Simulation summary

Formula, Symmetry, Functional, Volume [Å³/atom], lab value
cubic perovskite BaMoO₃, -, DFT-PBEsol, 13, -
TbS, Fm-3m, DFT (r2SCAN), 21, volume 20.98 Å³/atom (diffraction)